| Compound | Symmetry | System | experiment | Theory | Remark | Maximum zone-center phonon frequency (no LO-TO splitting) [cm^-1] |
|---|---|---|---|---|---|---|
| ScPdP | F-43m | - | - | vdW-DF-cx | without LO-TO splitting | 265 |
| WAlO4 | C2/m | +1% biaxial strain in the (010) plane, other dimensions held | - | HSE | without LO-TO splitting | 881 |
| LaAu4Sn | P6/mmm | - | - | PET-OMat-S (machine-learned potential) | without LO-TO splitting | 129 |
| AgAuSn | F-43m | - | - | r²SCAN | without LO-TO splitting | 135 |
| YGa4BN6 | P3m1 | - | - | r²SCAN | without LO-TO splitting | 1096 |
| YNbS4 | P2/c | on the lattice of LaNbS4 | - | r²SCAN | without LO-TO splitting | 395 |
| BaGeO3 | R-3 | +1% biaxial strain in the (11-20) plane | - | r²SCAN | without LO-TO splitting | 690 |
| Ga2AlPSb2 | P3m1 | - | - | HSE | without LO-TO splitting | 357 |
| PbSi4C | Imm2 | - | - | GGA-PBEsol | without LO-TO splitting | 653 |
| gamma-Si3N4 | - | +5.4% shear strain between [001] and [110] | unstrained Si3N4 (beta, P63/m): highest zone-centre phonon = 1045 cm⁻¹ (ceramic, 300 K, micro-Raman) | r²SCAN | without LO-TO splitting | 992 |
| CrCo2In Heusler alloy | - | on the lattice of TiCo2In | - | SevenNet-l3i5 (machine-learned potential) | without LO-TO splitting | 195 |
| In3N2P | P3m1 | - | - | SevenNet-0 (machine-learned potential) | without LO-TO splitting | 478 |
| WMoSi4C6 | P3m1 | - | - | MACE-MPA-0 (machine-learned potential) | without LO-TO splitting | 736 |
| Ti6In2O | P-3m1 | - | - | HSE | without LO-TO splitting | 436 |
| Al3P2As | C222 | - | - | PET-OMAD-S (machine-learned potential) | without LO-TO splitting | 432 |
| In3AlAs2Sb2 | P3m1 | at 6 GPa | - | MACE-MPA-0+D3(BJ) (machine-learned potential) | without LO-TO splitting | 362 |